Calculated properties

HSE06 gives monoclinic silicon diselenide (No. 14) (-3% uniaxial strain along [010]) a V/N of 27 Å^3/atom. Experimentally, unstrained SiSe2 (Ibam) has a volume of 28.28 Å³/atom (diffraction).